GeSiC (Imm2) was studied in DFT (PBEsol), where its theoretical band gap equals 0.0 eV. Within PBE+D3(BJ), GaAlAsSb (#160) (+2% biaxial strain in the (0001) plane) is found to have a theoretical band gap of 0.0 eV. MgO2 (R-3m) (+5.4% shear strain between [1-100] and [0001]) was studied in DFT (PBE), where its theoretical band gap equals 2.3 eV. When MgO2 (Pa-3) is measured, the optical gap is 4.41 eV (nanostructure, UV-Vis absorption). Within mBJ, MgLaLuO4 (#107) is found to have a theoretical band gap of 4.3 eV. Pb3Ti2SnO9 (#6) (+1.5% biaxial strain in the (001) plane) was studied in DFT (PBEsol), where its theoretical band gap equals 2.2 eV. Within r2SCAN meta-GGA, AlVGe2 (#160) is found to have a theoretical band gap of 0.0 eV. Within PW91, antifluorite sodium telluride (+2.4% uniaxial strain along [111], other dimensions held) is found to have a theoretical band gap of 2.0 eV. Within PBE0@PBE, yttria (Y2O3) (#11) is found to have a theoretical band gap of 5.3 eV. Measurements on Y2O3 (Ia-3) find a band gap of 5.6 eV (approximate value). Within optB88-vdW, LaOH (#70) (at 6 GPa) is found to have a theoretical band gap of 2.1 eV. Within r2SCAN meta-GGA, CaZn3O4 (#38) (+2% biaxial strain in the (010) plane) is found to have a theoretical band gap of 1.5 eV. Within GW (G₀W₀@PBE), 4H-silicon carbide (#186) (started as P63mc (form 1)) is found to have a theoretical band gap of 3.1 eV. In the lab, it shows a band gap of 3.26 eV (4H, below 5 K). SnGeSi6 (P-42m) was studied in PW91, where its theoretical band gap equals 0.2 eV. Within HSE06@PBE, GeSi2N4 (#6) (-2% uniaxial strain along [001]) is found to have a theoretical band gap of 5.0 eV. Within HSE06@PBE, Al4SeS3 (#156) (on the lattice of Ga4SeS3) is found to have a theoretical band gap of 1.8 eV. AgInAsCl (#24) (-2% biaxial strain in the (001) plane) was studied in HSE06@PBE (remark: doubtful: the step to a band edge, which was taken from another method's bands, may not hold here), where its theoretical band gap equals 0.8 eV. Within HSEsol, a sheet of AgBiCl4 is found to have a theoretical band gap of 2.9 eV.